- Pb₃S₂Se [#164]: HSE06 hybrid DFT calculated band-gap energy 0.7 eV
- lutetium oxide (Lu₂O₃) [#167]: GGA-PBEsol reciprocal of the direction-averaged inverse hole effective mass 1.386 m0, highest phonon frequency at q = 0 for the cell used in the calculation 602.8 1/cm
- chalcopyrite copper indium sulfide [#122]: GGA-PBE average volume per atom 22 Å^3/atom [experiment: volume = 21.04 Å³/atom (diffraction)]
- YSc2N3 [Pmmm], C substituting for N (site 2 of 4), 1 in 12: HSE06 hybrid DFT (remark: doubtful) total magnetic moment per cell 0.006 Bohr magnetons, maximum spin magnetic moment on a single atom 0.001 Bohr magnetons
- AgGaSeTe(010) surface [#8], 5.9 Å thick film: optB88-vdW (remark: doubtful: the cells may differ in a second way, such as a distortion that only some of them made, so their differences needn't come from the stated change) DOS near E_F (about ±0.2 eV) 0.605 states/eV per atom
- C₂Na₂Pd [#164], (0001) biaxial strain ε_∥ = -1.2%, ordered-cell indexing: GGA-PBEsol unit-cell parameter a 4.405 angstrom, unit-cell parameter c 5.225 angstrom [experiment: unstrained C2Na2Pd (P-3m1): a = 4.464 Å (powder diffraction)]
- magnesium telluride (MgTe), (112̄0)-oriented slab, t ≈ 9 Å, outermost Te atoms replaced with S: GGA-PBEsol VBM depth below vacuum 6.1 eV
- ordered In₀.₅Ga₀.₅S₀.₅Se₀.₅ [#160], isolated sheet, number of layers: 1: HSE06@PBE (remark: doubtful) EA 4.2 eV
- trirutile-type magnesium tantalate(001) surface, 18.4 Å thick film: DFT-LDA EA 5.2 eV
- Sb2Te3 [Immm], (010) surface, 6.3 Å film: GGA-PBEsol work function φ 4.1 eV [experiment: Sb2Te3 (R-3m): work function = 4.45 eV]
- Al₂NP [#160], O on the N site, with 12.5% oxygen: PBE+D3(BJ) unit-cell parameter a 3.468 angstrom, unit-cell parameter c 17.29 angstrom, volume change per atom 0.876 %
- lanthanum monoselenide (LaSe), (001)-oriented slab, t ≈ 9 Å, outermost La atoms replaced with Lu: BLYP DOS near E_F (about ±0.2 eV) 0.482 states/eV per atom
- Cu₂InO₄Sc [#164]: MACE-MPA-0 (machine-learned potential) average volume per atom 14 Å^3/atom
- SnSSe [P3m1], sheet, 1 layer: LAK calculated min. direct gap 1.989 eV
- calcium diantimonide (CaSb₂) [#11]: GGA-PBEsol DOS near E_F (about ±0.4 eV) 0.294 states/eV per atom
- BiSb₅Te₆ [#156], Ge on the Sb site (site 5 of 5), with 6.67% germanium: r2SCAN+rVV10 (remark: doubtful: the moment doesn't fit the electron count, so bands are partly filled on this k-mesh) total magnetic moment per cell 0.778 Bohr magnetons, maximum spin magnetic moment on a single atom 0.062 Bohr magnetons
- Al₂AsB₂N₂P [#25]: PBE+D3(BJ) mixing energy relative to AlBNAs and AlBNP in the P6̄m2 structure -4.494 meV per atom
- ordered Cd₀.₅Zn₀.₅O(112̄0) surface [#156], 6.8 Å thick film: r2SCAN meta-GGA surface energy per unit area 0.8 J m-2
- Sc3GaN4 [R-3m], Hg substituting for Ga, 1 in 4: DFT-LDA calculated largest spacing between adjacent energy levels near the Fermi level 0.234 eV, calculated occupied-unoccupied gap 0.000 eV
- CoFe₂O₃ [#139]: GGA-PBEsol (remark: doubtful) DOS near E_F (about ±0.2 eV) 0.819 states/eV per atom, electron spin polarization in an energy window around E_F -88.49 %
- CuO₂Sr(001) surface [#63], 6.0 Å thick film: optB86b-vdW (remark: doubtful: it includes the strain energy of another functional's geometry) surface energy per unit area 1.1 J m-2
- MgTi(110) surface [#221], 7.1 Å thick film: GGA-PBEsol DOS near E_F (about ±0.2 eV) 1.717 states/eV per atom
- AlGaO₃(112̄0) surface [#161], 7.3 Å thick film: PBE+D3 VBM depth below vacuum 7.0 eV
- ordered Ba₀.₅Sr₀.₅HfO₃ [#121]: GGA-PBEsol wavenumber of the lowest-lying optical phonon at the Brillouin zone centre (negative if imaginary) 22.15 1/cm, orientationally averaged electronic relative permittivity ε_r,∞ 4.593, mean long-wavelength refractive index 2.143, Δn (n_e − n_o) 0.023